First-principles data

formula & space group & system & theory & result & lab value \\
\hline
ordered Rb0.5Li0.5Ge & No. 44 & - & PET-MAD-S 1.6 (machine-learned potential) & volume 41.3 Å³/atom & - \\
SnCuNi2 & No. 225 & - & DFT-PBE & volume 13.5 Å³/atom & volume 13.05 Å³/atom (diffraction) \\
Zr2Ag & No. 139 & - & PW91 & density of states within about 0.2 eV of the Fermi level 0.653 states/eV per atom; mean Fermi velocity 4.146 10⁵ m/s & - \\
In8CoLa2 & No. 123 & - & AM05 & density of states within about 0.4 eV of the Fermi level 0.497 states/eV per atom & - \\
PbGe9 & No. 5 & - & DFT-PBEsol & density 7.257 g/cm³; mean distance to the nearest neighbour 2.660 Å; lattice constant a 9.389 Å; lattice constant b 7.402 Å; lattice constant c 5.675 Å; β of the conventional cell 92.81 ° & - \\
HfSi5N8 & No. 82 & - & PBE+rVV10L & volume 10.6 Å³/atom & - \\
GaInSeTe & No. 160 & -1% biaxial strain parallel to (0001) & DFT (LDA) & energy relative to the unstrained cell 1.433 meV/atom; mean in-plane stress, positive in tension -0.813 GPa & - \\
Zn2MgCd3O6 & No. 157 & +0.5% [11-20] uniaxial strain & DFT (LDA) & calculated band gap 0.27 eV & - \\